{"formula": "LaRbF4", "sg": "R-3m, No. 166", "xc": "PBEsol+D3(BJ)", "average volume per atom [Å³/atom]": 18.2, "experimental value": "LaRbF4 (Pnma): volume = 16.84 Å³/atom (295 K, diffraction)"}